monoclinic ruthenium nickel germanide (RuNiGe₂) [No. 4], ε_biax = -2.4% in the (010) plane; GGA-PBEsol; computed band gap: 0.00 eV
cubic potassium vanadium niobium oxide (K₂VNbO₆) [No. 225]; WC (remark: doubtful: it includes the strain energy of another functional's geometry); energy of formation: -2.38 eV/atom
trigonal indium gallium aluminum arsenide (InGaAlAs₃) [No. 156], uniaxially strained by +0.75% along [112̄0]; GGA-PBE (remark: without LO-TO splitting); top optical phonon: 347 cm-1
trigonal Fe-Pt-Ni compound Fe₂PtNi [No. 156]; GGA-PBEsol (remark: doubtful); volume: 12.4 Å³/atom
trigonal indium gallium aluminum nitride (InGa₂Al₃N₆) [No. 156]; PBE+SOC; hole mass (harmonic mean over directions): 0.750 m_e
zirconium molybdenum oxide (ZrMo₂O₈), two-dimensional crystal; GGA-PBEsol; mean electron mass: 0.65 m_e
orthorhombic Na₂Mn₂Si₂O₇ [No. 40]; PBE+U; lattice constant a: 13.90 Å; lattice constant b: 9.674 Å; lattice constant c: 5.269 Å
PbZrO3 [P4mm], on the lattice of PbTiO3; rev-vdW-DF2 (remark: without LO-TO splitting); top optical phonon: 723 cm-1
tetragonal barium aluminum silicide (BaAl₄Si₃) [No. 123]; LDA; computed band gap: 0.00 eV
orthorhombic Ni-Al compound NiAl [No. 62]; GGA-PBEsol; density: 5.954 g/cm³; mean distance to the nearest neighbour: 2.440 Å; lattice constant a: 4.710 Å; lattice constant b: 4.099 Å; lattice constant c: 4.951 Å; mean distance from the Al site to its 6 nearest neighbours: 2.493 Å; vs lab value: NiAl (B2, Pm-3m): density 5.9 g/cm³ (approximate)
Na2HCl [R-3m], -1% biaxial strain in the (10-10) plane; r²SCAN+D3(BJ); computed band gap: 4.49 eV
LuGaO3 [P63/mmc]; GGA-PBEsol; hole mass (harmonic mean over directions): 1.066 m_e
orthorhombic magnesium aluminum oxide (MgAl₂O₄) [No. 74]; GGA-PBEsol; computed smallest direct gap: 4.654 eV
tungsten molybdenum rhenium sulfide (WMoReS₆), two-dimensional crystal, ε_yy = +2.4%, other strain components zero, y in-plane and ⊥ shortest lattice vector; r²SCAN; work function: 4.49 eV
La2YTiO6 [P3m1]; GGA-PBE; net moment: 0.10 μB/atom
Hf3Zr2O10 [I4/mmm], +1.5% biaxial strain in the (001) plane; MACE-MPA-0 (machine-learned potential); energy relative to the unstrained cell: 9.185 meV/atom; mean in-plane stress, positive in tension: 8.605 GPa
Ni3In2PBr [R3m], +2% biaxial strain in the (0001) plane; PET-OMat-S (machine-learned potential); volume: 17.6 Å³/atom
monoclinic copper chromium oxide (CuCrO₂) [No. 12]; r²SCAN; highest zone-centre vibration of the computed cell: 700.2 cm⁻¹; largest spin moment on one atom: 2.408 μB; vs lab value: CuCrO2 (R-3m): ordered moment 2.8 μB (for Cr, give or take 0.2, the largest moment of an elliptical helix, at 5 K, by neutron diffraction, on a single crystal)
orthorhombic GeZr₂O₆ [No. 71], at the lattice parameters of HfZr₂O₆; r²SCAN; computed smallest direct gap: 1.360 eV
InGaAl2Sb4 [P1], P1 order with 58% unlike pairs; GGA-PBE (remark: doubtful: the gap is so narrow that the bands may be inverted); hole mass (harmonic mean over directions): 0.058 m_e
As4O4SeTe [C2/m]; PBE+D3(BJ); density: 5.775 g/cm³; mean distance to the nearest neighbour: 2.042 Å; lattice constant a: 11.75 Å; lattice constant b: 3.609 Å; lattice constant c: 8.020 Å; β of the conventional cell: 105.3 °
ZrTiCo2As2 [P-4m2]; BLYP (remark: without LO-TO splitting); top optical phonon: 264 cm-1
tetragonal KLi₂BN₂ [No. 139], ε_biax = +0.5% in the (110) plane; LDA; lattice constant a: 3.834 Å; lattice constant c: 9.038 Å; density: 2.295 g/cm³; mean distance to the nearest neighbour: 1.828 Å; shortest distance from N to its first shell of neighbours: 1.337 Å; longest distance from N to its first shell of neighbours: 1.337 Å
FeCo2CSn [P4/mmm]; GGA-PBE; volume: 11.4 Å³/atom
Li2CdSiTe4 [I-4]; GGA-PBE; bulk modulus: 25 GPa
monoclinic Sn₂PtS₅Se [No. 8]; PBE+D3(BJ); energy of formation: -0.50 eV/atom
monoclinic ordered Zr₀.₅Ti₀.₅Si₀.₇₅Ge₀.₂₅ [No. 6]; LDA; energy of formation: -0.85 eV/atom
trigonal ordered In₀.₅Al₀.₅N [No. 156], uniaxially strained by +1.5% along [0001]; PBE0; computed band gap: 2.63 eV; vs lab value: In0.5Al0.5N (alloy, wurtzite, P63mc): optical gap 2.56 eV (film, sputtered on sapphire, degenerate n-type 10^20-10^21 cm-3, Burstein-Moss shifted)
orthorhombic Ca-Zn-Cu compound CaZn₄Cu [No. 65], ε_biax = -0.75% in the (001) plane; PET-MAD-S 1.6 (machine-learned potential); energy relative to the unstrained cell: 0.787 meV/atom; mean in-plane stress, positive in tension: -1.043 GPa
monoclinic ordered Ta₀.₅Nb₀.₅N [No. 5]; PET-MAD-S 1.6 (machine-learned potential); bulk modulus: 270 GPa
molybdenum sulfide (MoS₂), two-dimensional crystal; GFN1-xTB (tight binding); hole mass (harmonic mean over directions): 1.138 m_e; mean in-plane Young's modulus of the sheet: 78.84 N/m
nickeline (NiAs) [No. 194], pressurized to 10 GPa; LDA; volume: 12.8 Å³/atom; vs lab value: NiAs (P63/mmc) at ambient pressure: volume 14.07 Å³/atom (diffraction)